Simulation summary

At the r2SCAN+U level, Fe2O4H (space group P1) shows a highest magnetic moment on any atom of 3.88 Bohr magnetons, a saturation magnetization of 0.04 T, an absolute spin polarisation at the Fermi level of 32 % and a FM stabilisation energy against the most favourable competing order of -92 meV per magnetic atom.
According to HSE06, silicon arsenide (space group Amm2) has a calculated direct band gap of 1.97 eV. When SiAs (C2/m) is measured, the band gap is 1.45 eV (powder, diffuse reflectance).
According to r2SCAN, OsRb2O4 (space group Amm2) has a mass density of 5.69 g/cc and an atomization energy per atom of 4.55 eV atom⁻¹.
According to DD-RSH-CAM with spin-orbit coupling, AgK3Cs2As2 (space group R3m) has a calculated VBM–CBM gap of 1.85 eV.